Calculated properties

With SevenNet-l3i5 (machine-learned potential), we obtain for IrCu<sub>8</sub> in I4/mmm a Hill shear modulus of 41.34 GPa, a VRH Young's modulus of 114.4 GPa, a single-crystal elastic constant C11 of 251.3 GPa, a single-crystal elastic constant C12 of 98.20 GPa, a single-crystal elastic constant C13 of 147.0 GPa and a single-crystal elastic constant C33 of 188.8 GPa.

Calculations on Au<sub>4</sub>MnGa in Cmmm with GGA-PBEsol yield a net magnetization of 0.65 μ_B/atom.

With HSE06+D3, we obtain for Sb<sub>4</sub>TeSe<sub>3</sub>Cl<sub>4</sub> in P3m1 ((0001)-plane biaxial strain: -0.8%) an electron effective mass of 0.25 m_0.

With GGA-PBEsol, we obtain for NaCrTe2 in R-3m a heat of formation of -0.27 eV/atom.

Calculations on NaAg<sub>3</sub>HfTe<sub>4</sub> in P-43m (+0.8% uniaxial strain parallel to [001]) with HSE yield a calculated E<sub>g</sub> of 2.40 eV.

With r²SCAN, we obtain for Ti5In4 in I4/mmm (+2.25% shear strain between [100] and [001]) a density of states within about 0.2 eV of the Fermi energy of 0.633 states/eV per atom, a strain energy of 2.275 meV per atom and a shearing stress of 1.683 GPa.

Calculations on Cd<sub>7</sub>S<sub>2</sub>Se<sub>2</sub>Te<sub>3</sub> in C2/m with GGA-PBEsol yield a volume of 23.6 Å³ per atom.

Calculations on Pb<sub>3</sub>SnSe<sub>3</sub>Te in Amm2 with r²SCAN yield a volume of 30.3 Å³ per atom.

Calculations on Pb2CdI6 in P-31m with rev-vdW-DF2 yield a calculated E<sub>g</sub> of 2.05 eV.

Calculations on Ga<sub>6</sub>AsP<sub>5</sub> in C222 (+0.8% uniaxial strain parallel to [010]) with GFN1-xTB (tight binding) yield a volume of 22.8 Å³ per atom.

With MS0, we obtain for Ti<sub>2</sub>NbB<sub>4</sub> in Immm a volume of 9.9 Å³ per atom.

Calculations on Ti<sub>2</sub>Cr<sub>3</sub> in I4/mmm with SevenNet-0 (machine-learned potential) yield a single-crystal elastic constant C11 of 291.6 GPa, a single-crystal elastic constant C12 of 154.7 GPa, a single-crystal elastic constant C13 of 139.5 GPa, a single-crystal elastic constant C33 of 187.8 GPa and a single-crystal elastic constant C44 of -3.81 GPa.

Calculations on CuTi2Sb3 in P-4m2 (+3.6% shear strain between [100] and [001]) with GGA-PBEsol yield a density of states within about 0.2 eV of the Fermi energy of 0.766 states/eV per atom, a strain energy of 3.944 meV per atom and a shearing stress of 1.829 GPa.

With SevenNet-0+D3(BJ) (machine-learned potential), we obtain for ordered W<sub>0.75</sub>Mo<sub>0.25</sub>S<sub>2</sub> in Imm2 ((010)-plane biaxial strain: -2%) a strain energy of 13.01 meV per atom and an average in-plane normal stress (+ tensile, − compressive) of -6.195 GPa.

With r²SCAN, we obtain for ZnInPO in Pmc2<sub>1</sub> (-2.25% uniaxial strain parallel to [100]) a volume of 17.7 Å³ per atom.

With HSE, we obtain for CsBe<sub>4</sub>As<sub>3</sub> in P4/mmm (-3% uniaxial strain parallel to [001]) a calculated minimum direct band gap of 1.287 eV, a hole effective mass (harmonic mean over directions) of 0.268 m_0, a strain energy of 3.852 meV per atom and a tension-positive uniaxial stress of -2.192 GPa.

With HSE, we obtain for In<sub>6</sub>PAs<sub>5</sub> in R3 a volumetric mass density of 5.423 g cm⁻³, an avg. NN distance r<sub>NN</sub> of 2.607 Å, a lattice parameter a of 7.418 Å, a c-axis length of 21.10 Å and a mean In-site bond distance (CN = 4) of 2.628 Å.

Calculations on double perovskite Sr<sub>2</sub>AlNbO<sub>6</sub> ((001)-plane biaxial strain: +1.5%) with GGA-PBEsol yield an electron effective mass of 0.88 m_0.

Calculations on GeHfO<sub>4</sub> in Amm2 with r²SCAN yield a volume of 23.2 Å³ per atom. Measurements on GeHfO4 (I41/a) find a volume of 10.34 Å³/atom (diffraction).

Calculations on C<sub>6</sub>H<sub>6</sub>N<sub>4</sub>O<sub>2</sub> in P-1 ((001)-plane biaxial strain: +3%) with rVV10 (remark: doubtful) yield a hole effective mass (harmonic mean over directions) of 4.331 m_0.

Calculations on Zn<sub>2</sub>In<sub>2</sub>N<sub>2</sub>SO in Pm with SevenNet-l3i5 (machine-learned potential) yield a softest optical mode frequency at q = 0 (negative if unstable) of 66.82 cm⁻¹.

With HSE, we obtain for Cs<sub>2</sub>NaYbCl<sub>6</sub> in Fm-3m a lattice parameter a of 10.75 Å, a volumetric mass density of 3.604 g cm⁻³ and an avg. NN distance r<sub>NN</sub> of 2.847 Å. Experimentally, it has a = 10.677 Å (elpasolite (cubic K2NaAlF6 type), powder X-ray diffraction).

Calculations on ordered BiIn<sub>0.5</sub>Ga<sub>0.5</sub>CO in P3m1 with r²SCAN yield a heat of formation of 0.02 eV/atom.

Calculations on CdHfF<sub>6</sub> in R-3 with vdW-DF-cx (remark: doubtful: it includes the strain energy of another functional's geometry) yield a heat of formation of -3.26 eV/atom.

With rMGGAC, we obtain for 1T-VSe<sub>2</sub> (at 1.5 GPa) a density of states within about 0.2 eV of the Fermi energy of 0.515 states/eV per atom, an avg. Fermi velocity v<sub>F</sub> of 1.290 10⁵ m/s, a degree of spin polarisation around E<sub>F</sub> of 87.86 % and a largest local spin magnetic moment μ<sub>spin</sub> of 1.332 μ_B.

With HSE12s, we obtain for WRu<sub>4</sub> in I4/m a density of states within about 0.2 eV of the Fermi energy of 0.744 states/eV per atom, a Hill shear modulus of 182.4 GPa, a VRH Young's modulus of 467.8 GPa, a single-crystal elastic constant C11 of 568.0 GPa, a single-crystal elastic constant C12 of 245.8 GPa and a single-crystal elastic constant C13 of 271.9 GPa.

Calculations on Zr<sub>3</sub>Fe<sub>2</sub>Cu in P4/mmm with LDA yield a density of states within about 0.2 eV of the Fermi energy of 0.792 states/eV per atom.

With RS-DDH+SOC, we obtain for IrTeBr in R3m a calculated E<sub>g</sub> of 1.48 eV.

Calculations on Au<sub>4</sub>Ga<sub>3</sub>Bi<sub>3</sub> in P3m1 ((0001)-plane biaxial strain: -0.5%) with GGA-PBEsol yield a density of states within about 0.2 eV of the Fermi energy of 0.395 states/eV per atom, a strain energy of 0.319 meV per atom and an average in-plane normal stress (+ tensile, − compressive) of -0.486 GPa.

Calculations on Li<sub>4</sub>HgP<sub>2</sub> in R-3m with GGA-PBEsol yield a calculated minimum direct band gap of 1.480 eV.

With rMS-RPBEl, we obtain for LiMgPtAs in F-43m a heat of formation of -0.60 eV/atom.

With r²SCAN, we obtain for Y<sub>3</sub>Ni<sub>2</sub>Ag<sub>3</sub> in P-62m ((0001)-plane biaxial strain: -2%) an out-of-plane strain ε<sub>⊥</sub> for the (0001) orientation of 2.477 %.